MoF3 (R-3c): theory against experiment

Volume. Experiment gives 14.10 Å³/atom (diffraction). Calculations give 13.54 Å³/atom with r2SCAN+U+rVV10, 15.73 Å³/atom with HSE06, 14.18 Å³/atom with r2SCAN+U, 14.17 Å³/atom with r2SCANh, 16.42 Å³/atom with CHGNet 0.3.0 (machine-learned potential), 13.91 Å³/atom with PBE, 13.44 Å³/atom with r2SCAN+rVV10, 14.74 Å³/atom with PBEsol and 14.19 Å³/atom with r²SCAN.

Lattice constant c. Measurements give 14.409 Å (VF3 type), 14.407 Å and 14.407 Å (diffraction). Calculations give 14.26 Å with PBEsol.